First-principles data

We ran r2SCAN+SOC on the (110) surface plane of InTlF3 (space group #12) (12.5 Å thin film) and found that its computed min. direct gap is 2.863 eV. When KNCO (space group #160) is calculated with DFT-HSE06, the computed min. direct gap is 5.989 eV. When a free-standing 2D crystal of h-BN (space group #194) (number of layers: 5) is calculated with DFT-HSE06, the computed min. direct gap is 6.102 eV. In experiments on BN (hexagonal (layered), P63/mmc), the smallest direct gap is 6.42 eV (film, 300 K, photocurrent excitation spectroscopy). We ran DFT-HSE06 on the (10-11) surface plane of Sc6TeO12 (space group #148) (11.8 Å thin film) and found that its computed min. direct gap is 4.765 eV. We ran HISS on the (100) surface of BeAg2SnS4 (space group I-42m) (10.5 Å film) and found that its computed min. direct gap is 2.058 eV. When ScClI2 (space group #12) is calculated with HSE06+D3, the computed min. direct gap is 3.299 eV. When the (100) surface of HgZnTe2 (space group Pna21) (11.5 Å film) is calculated with HISS, the computed min. direct gap is 1.930 eV. We ran DFT-HSE06 on the (110) surface plane of ZrLu2O5 (space group #63) (7.6 Å thin film) and found that its computed min. direct gap is 5.118 eV. We ran DFT-HSE06 on a free-standing 2D crystal of HfTl2Se3 (space group #11) (1-layer) and found that its computed min. direct gap is 1.456 eV and its hole effective mass (harmonic mean over directions) is 0.367 m_0. When the (11-20) surface plane of Pb2MgSSe2 (space group #156) (8.2 Å thin film) is calculated with DFT-HSE06, the computed min. direct gap is 2.405 eV. We ran TASK on a (100) film of K2CdSiTe4 (about 13 Å thick (on the ordered crystal's own axes), with Se for the outermost Te) and found that its computed min. direct gap is 2.558 eV. When the (010) surface plane of CdLiCsO2 (space group #2) (22.5 Å thin film) is calculated with DFT-HSE06, the computed min. direct gap is 2.641 eV. We ran HSE12s on the (010) surface of Rb2PdO2 (space group Immm) (6.1 Å film) and found that its computed min. direct gap is 1.456 eV. When the (100) surface of Mg2Cd2ZnS5 (space group Imm2) (4.0 Å film) is calculated with HSE12s+SOC, the computed min. direct gap is 3.636 eV. When the (110) surface plane of B2CS (space group #122) (7.3 Å thin film) is calculated with GW (G0W0@PBEsol), the computed min. direct gap is 2.004 eV. When the (11-20) surface plane of TlYSSe (space group #186) (6.0 Å thin film) is calculated with DFT-r2SCAN, the computed min. direct gap is 1.980 eV.